First-principles data

| Crystal | Symmetry | System | Method | Remark | Result | experiment |
|---|---|---|---|---|---|---|
| Mg9Zn2CdO12 | #12 | - | vdW-DF | - | average electron effective mass 0.35 m_0 | - |
| YAlO3 | R32 | - | DFT-PBE | - | bulk modulus K 171 GPa | YAlO3 (Pnma): bulk modulus = 192 GPa |
| KNa5Sb2O8 | P2 | - | MACE-MPA-0+D3(BJ) (machine-learned potential) | - | transverse elastic wave velocity in the polycrystal 3.024 km s⁻¹; elastic Debye temperature θ_D 427.3 K | - |
| MgZnO2 | #187 | (11-20) face, 7.0 Å film | DFT-PBE | - | ionization potential 4.76 eV | - |
| NbWS3Se | #1 | Te on the Se site (next to 2 Nb and 1 W), 1 in 4 | r²SCAN+D3(BJ)-ATM | - | density of electronic states g(E) within roughly 0.4 eV on either side of the Fermi level 0.400 states/eV per atom | - |
| iron | #225 | (111) face, 3.9 Å film | MACE-MPA-0 (machine-learned potential) | - | surface energy σ 2.05 J m⁻² | Fe (δ, Im-3m): mean surface energy = 1.91 J/m² (at melting point, in argon, zero creep) |
| Hg2SeTe | #160 | (11-20) face, 6.7 Å film | PBE+D3 | - | electron affinity 3.82 eV | - |
| HfZrNbN3 | #107 | - | DFT-PBEsol | - | E_form -1.69 eV/atom | - |
| PtPdSi | #119 | (100) face, 10.2 Å film | DFT-PBEsol | doubtful: it includes the strain energy of another functional's geometry | surface energy σ 1.48 J m⁻² | - |
| zinc blende cadmium telluride | - | - | rSCAN | doubtful: it includes the strain energy of another functional's geometry | E_form -0.55 eV/atom | formation enthalpy = -100 kJ/mol (β) |
| Na4TlCl4Br | #166 | - | DFT-PBE | - | orientationally averaged effective hole mass (harmonic average) 4.332 m_0 | - |
| ScGa2AlO6 | #8 | neutral missing O atom (next to 1 Ga and 2 Sc), 30-atom cell | DFT (LDA) | - | calculated maximum gap around the Fermi energy 2.463 eV; calculated energy separation between the highest filled and lowest empty states 2.463 eV | - |
| AuGa2 | Fm-3m | (111) surface, 14.3 Å film | PBE+D3(BJ) | - | density of electronic states g(E) within roughly 0.2 eV on either side of the Fermi level 0.393 states/eV per atom | - |
| Te2S | #5 | Sb on the Te site, 1 in 16 | DFT (LDA) | - | calculated energy separation between the highest filled and lowest empty states 0.000 eV | - |
| Mg3Cu2As2Te | #123 | neutral missing Te atom, 32-atom cell, from the pure elements | DFT-PBEsol | - | formation energy E_f 1.99 eV | - |
| LuN | Fm-3m | (001) surface, 14.1 Å film | hybrid DFT (HSE06) | - | calculated E_gap 1.08 eV | bulk LuN (rock-salt, Fm-3m): band gap = 1.6 eV |
| InS | P63/mmc | sheet, 3 layers | r²SCAN+rVV10 | - | average electron effective mass 0.22 m_0 | - |
| In4Ga2AsP2Sb3 | #1 | - | DFT (LDA) | - | mixing energy relative to In4Ga2P3Sb3 and In4Ga2As3Sb3 in the C2 structure -0.602 meV/atom | - |
| TaSn2S3Se3 | Cm | - | r²SCAN+D3(BJ)+SOC | doubtful: it includes the strain energy of another functional's geometry | E_form -0.66 eV/atom | - |
| 4H-gallium selenide | - | freestanding sheet, 2 layers | GLLB-SC | - | calculated direct gap E_g,dir 2.626 eV | GaSe (P63mc): band gap = 2.3 eV (film, 3 layers, 77 K, scanning tunnelling spectroscopy) |
| Ti3VC2N2 | #160 | - | optB88-vdW | doubtful: it includes the strain energy of another functional's geometry | E_form -1.48 eV/atom | - |
| Ni4FeRu3 | #166 | - | DFT-PBE | - | a-axis lattice constant 5.174 Å; unit-cell parameter c 12.68 Å | - |
| La4ZrSi2O12 | R-3 | - | DFT-PBEsol | - | calculated E_gap 3.85 eV | - |
| PbSi2Ge3 | #8 | - | DFT-PBE | - | calculated E_gap 0.00 eV | - |
| cubic gallium nitride | - | (110) face, 6.4 Å film | DFT-PBE | - | electron affinity 4.24 eV | GaN (P63mc): electron affinity = 4.1 eV |
| KLaTiO4 | #129 | (100) face, 7.6 Å film | r²SCAN+rVV10 | - | surface energy σ 1.08 J m⁻² | - |
| B2 CoFe | - | (110) face, 4.0 Å film | DFT-PBEsol | - | surface energy σ 2.60 J m⁻² | - |
| Ta2Se5 | #12 | - | DFT (LDA) | - | density of electronic states g(E) within roughly 0.4 eV on either side of the Fermi level 0.435 states/eV per atom | - |
| vanadium diselenide | #164 | - | vdW-DF | - | calculated E_gap 0.00 eV | - |
| Cu3Al | #59 | - | DFT-PBE | - | a-axis lattice constant 4.237 Å; b 5.206 Å; unit-cell parameter c 4.523 Å; crystallographic density D_x 7.244 g/cm3; mean nearest-neighbor separation 2.596 Å; shortest nearest-neighbor distance 2.593 Å | - |
| Hf3S4Se2 | C2/m | sheet, 1 layer | PBE+D3(BJ) | - | ionization potential 5.82 eV | - |
| Hf3ZrSSe7 | Cm | - | PET-MAD-S 1.6+D3(BJ) (machine-learned potential) | - | bulk modulus K 33 GPa | - |